Calculated properties

At the DFT (PBE) level, face-centered cubic Co shows a volume of 10.9 Å³/atom. As measured, it has a volume of 11.17 Å³/atom (diffraction).

According to r2SCAN meta-GGA, trigonal HfTaZr₂Nb₂N₆ (space group P3m1, No. 156) (m/n superlattice, m = 1, n = 1) has a DOS within ~0.4 eV of EF of 0.372 states/eV per atom.